Computed values

compound & space group & case & theory & remark & result & experiment \\
\hline
MgZnO$_{2}$ & P3m1, #156 & neutral antisite Mg on the Zn sublattice (site 1 of 2), 32-atom simulation cell & HSE06@PBE & - & calculated largest gap near E$_{F}$ 3.628 eV; calculated energy gap between occupied and unoccupied states 3.628 eV & Mg0.5Zn0.5O (alloy): band gap 4.5 eV (film) \\
monoclinic Ga$_2$AlInO$_6$ & Cm & neutral O vacancy ($\mathrm{V_{O}}$) (site 2 of 6), 30-site supercell & LDA & - & calculated largest gap near E$_{F}$ 2.244 eV; calculated energy gap between occupied and unoccupied states 2.244 eV & - \\
GaAl$_{3}$As$_{3}$Bi & R3m, #160 & neutral Ga vacancy defect, 32-atom simulation cell & HSE06 & doubtful: the moment doesn't fit the electron count, so bands are partly filled on this k-mesh & calculated largest gap near E$_{F}$ 0.390 eV; calculated energy gap between occupied and unoccupied states 0.000 eV; cell spin magnetic moment 2 Bohr magnetons; maximum local spin moment 0.242 Bohr magnetons & - \\
Sb2SeTe2 & - & As substituting for Te (6-fold site) in a sheet, 25% As & PBEsol & - & calculated largest gap near E$_{F}$ 0.588 eV; calculated energy gap between occupied and unoccupied states 0.000 eV & - \\
Mg4STe3 & P3m1 & - & HSE06 & - & calculated largest gap near E$_{F}$ 2.634 eV; calculated energy gap between occupied and unoccupied states 2.634 eV & - \\
aluminum nitride (AlN) & F$\bar{4}$3m, #216 & P on the N site, 1 in every 27 substituted & HSE06+D3(BJ)-ATM & - & calculated largest gap near E$_{F}$ 3.334 eV; calculated energy gap between occupied and unoccupied states 3.334 eV & undoped AlN (zinc blende, F-43m): band gap 5.34 eV (indirect) \\
ScAl$_{3}$C$_{3}$ & P6$_{3}$/mmc, #194 & Si on the Al site (4-fold site), 1 in every 18 substituted & r2SCAN & - & calculated largest gap near E$_{F}$ 0.316 eV; calculated energy gap between occupied and unoccupied states 0.000 eV & - \\
Zr3GeO8 & I-42m & neutral Ge-on-Zr antisite (8-fold site), 24-atom cell & HSE06@PBE & - & calculated largest gap near E$_{F}$ 3.643 eV; calculated energy gap between occupied and unoccupied states 3.643 eV & - \\
kesterite CZTSe & - & - & PBEsol & - & calculated largest gap near E$_{F}$ 0.222 eV & band gap 1.0 eV \\
ScIn$_{3}$O$_{6}$ & R3, #146 & Cd on the In site (site 2 of 3), 16.7% Cd-doped & PBEsol & - & calculated largest gap near E$_{F}$ 1.865 eV; calculated energy gap between occupied and unoccupied states 0.000 eV & - \\
bismuth pentafluoride (BiF$_{5}$) & I4/m, #87 & - & rSCAN & - & calculated largest gap near E$_{F}$ 3.928 eV; calculated energy gap between occupied and unoccupied states 2.529 eV & - \\
TiSiC$_{2}$ & P3m1, #156 & neutral antisite Si on the Ti sublattice (site 2 of 2), 32-atom simulation cell & GLLB-SC & - & calculated largest gap near E$_{F}$ 2.009 eV; calculated energy gap between occupied and unoccupied states 2.009 eV & - \\
trirutile-type magnesium tantalate & - & Mo on the Ta site, 1 in every 8 substituted & LDA & - & calculated largest gap near E$_{F}$ 1.809 eV; calculated energy gap between occupied and unoccupied states 0.000 eV & undoped MgTa2O6 (P42/mnm): band gap 4.28 eV (absorption edge in optical transmission) \\
SnGeO2 & P4/nmm & neutral O vacancy (next to 4 Ge), 32-atom cell & HSE06@PBE & doubtful & calculated largest gap near E$_{F}$ 0.716 eV & - \\
Al5P2As3 & R3m & neutral Al vacancy (site 3 of 5), 70-atom cell & PBE0 & - & calculated largest gap near E$_{F}$ 1.496 eV; calculated energy gap between occupied and unoccupied states 1.363 eV; cell spin magnetic moment 3 Bohr magnetons; maximum local spin moment 0.289 Bohr magnetons & - \\
YSc$_{2}$Al$_{3}$N$_{6}$ & C2, #5 & neutral N interstitial, 36-atom simulation cell & PBEsol & doubtful: the moment doesn't fit the electron count, so bands are partly filled on this k-mesh & calculated largest gap near E$_{F}$ 0.752 eV; calculated energy gap between occupied and unoccupied states 0.000 eV & - \\
silica (SiO$_{2}$) & P6$_{3}$22, #182 & - & PBE0@PBE & - & calculated largest gap near E$_{F}$ 8.056 eV; calculated energy gap between occupied and unoccupied states 8.056 eV & SiO2 (phase not stated): band gap 9.0 eV (300 K) \\
magnesium antimonate (MgSb$_{2}$O$_{6}$) & P4$_{2}$/mnm, #136 & Cl on the O site (site 1 of 2), 1 in every 24 substituted & AM05 & - & calculated largest gap near E$_{F}$ 0.940 eV; calculated energy gap between occupied and unoccupied states 0.000 eV & undoped MgSb2O6 (P42/mnm): optical gap 4.3 eV (powder, optical) \\
Al$_{4}$SiO$_{8}$ & C2/m, #12 & - & PBE & - & calculated largest gap near E$_{F}$ 4.692 eV; calculated energy gap between occupied and unoccupied states 4.692 eV & Al4SiO8 (mullite, Pbam): band gap 7.7 eV (single crystal, 2:1-mullite) \\
Hg$_{5}$In$_{2}$Te$_{8}$ & I$\bar{4}$m2, #119 & neutral Hg vacancy defect (site 2 of 2), 30-atom simulation cell & revPBE+D3 & - & calculated largest gap near E$_{F}$ 0.515 eV; calculated energy gap between occupied and unoccupied states 0.515 eV & undoped Hg5In2Te8 (F-43m): band gap 0.7 eV (298 K) \\
In$_{2}$Ga$_{4}$P$_{3}$As$_{3}$ & P1, #1 & - & PBEsol & - & calculated largest gap near E$_{F}$ 0.583 eV; calculated energy gap between occupied and unoccupied states 0.583 eV & - \\
GeSc$_{2}$Te$_{4}$ & - & Sb on the Ge site in a sheet, 1 in every 4 substituted & r2SCAN & - & calculated largest gap near E$_{F}$ 0.564 eV; calculated energy gap between occupied and unoccupied states 0.000 eV & - \\
SnGeS$_{4}$ & P3m1, #156 & neutral antisite Sn on the Ge sublattice, 24-atom simulation cell & HSE06@PBE & - & calculated largest gap near E$_{F}$ 1.514 eV; calculated energy gap between occupied and unoccupied states 1.514 eV & - \\
Ga$_{2}$PAs & Cm, #8 & - & PBEsol & - & calculated largest gap near E$_{F}$ 1.049 eV; calculated energy gap between occupied and unoccupied states 1.049 eV & GaP0.5As0.5 (alloy, F-43m): band gap 2.05 eV \\